Computed values

1. Rh$_{2}$SrBaO$_{6}$ (#156), +1.2% biaxial strain in the (0001) plane: DFT (PBEsol) atomic volume 14 Å^3/atom
2. KBiSTe (Cm): HSE06 hybrid DFT atomic volume 34 Å^3/atom
3. MnHg$_{2}$PN$_{4}$ (#42): MACE-MPA-0 (machine-learned potential) (remark: doubtful: it relaxed to a cell whose proportions differ from the given one's by over 8%) atomic volume 13 Å^3/atom
4. Sn2Si4C3Ge3 (Pmm2), -2% biaxial strain in the (010) plane: MACE-MPA-0 (machine-learned potential) atomic volume 17 Å^3/atom
5. TiCo2Sn (P4/mmm), +0.5% biaxial strain in the (001) plane: r2SCAN meta-GGA atomic volume 14 Å^3/atom [experiment: unstrained TiCo2Sn (Fm-3m): volume 13.91 Å³/atom (diffraction)]
6. IrCrCaGe$_{2}$ (#119): DFT (PBEsol) atomic volume 18 Å^3/atom
7. WCrZr$_{10}$ (#2), -0.8% biaxial strain in the (001) plane: DFT (PBEsol) atomic volume 20 Å^3/atom
8. RhMnZr$_{2}$ (#65): DFT (PBEsol) atomic volume 16 Å^3/atom